Compound; Space group; System; measured; Method; Remark; Resistivity ρ at 300 K [μΩ-cm]
D022 TiAl3; -; ε_biax = +0.75% in the (001) plane; TiAl3 (I4/mmm): resistivity 20 μΩ cm (film, approximate value); DFT (PBEsol); -; 10.7
tetragonal Pt2Si; -; uniaxial strain ∥ [100]: +2.25%; Pt2Si (I4/mmm): resistivity 35.2 μΩ cm (film, 295 K, four-point probe); DFT (PBEsol); -; 4.5
alpha-Ca; -; ε_biax = +2% in the (111) plane; unstrained Ca (Fm-3m): resistivity 3.6 μΩ cm (273 K); DFT (PBEsol); -; 8.7
NbMoAlC; P-6m2; -; -; DFT (PBEsol); -; 20.4
purple plague (AuAl2); Fm-3m; at p = 7.5 GPa; AuAl2 (Fm-3m) at ambient pressure: resistivity 8 μΩ cm; DFT (r2SCAN); -; 5.4
TaTiMo2; Fm-3m; -; -; DFT (r2SCAN); -; 14.4
RhAgCu2; P4/mmm; keeping the NiAgCu2 lattice; -; DFT (PBEsol); doubtful: the k-mesh, or the interpolation on it, may be too coarse; 8.4
ZrNbMo2; Fm-3m; -; -; DFT (PBEsol); -; 10.7
AlB2-type NbB2; -; uniaxial strain ∥ [0001]: +1%; unstrained NbB2 (P6/mmm): resistivity 12 μΩ cm (295 K, handbook value); DFT (PBEsol); doubtful; 8.8
AlB2-type ScB2; P6/mmm; -; resistivity 15 μΩ cm (295 K); DFT (r2SCAN); -; 8.7
VGeSi; P4/nmm; -; -; DFT (PBEsol); -; 12.7
AlNbC2; R-3m; -; -; DFT (r2SCAN); -; 40.4